First-principles data

At the HSE level, Gd$_{3}$Ga$_{5}$O$_{12}$ (gadolinium gallium garnet) [#230] shows a calculated direct band gap of 5.17 eV and a calculated energy gap including spin-orbit interaction of 5.14 eV. When it is measured, the band gap is 5.7 eV (garnet, 298 K) and the band gap is 5.66 eV (single crystal, spectroscopic ellipsometry and transmittance).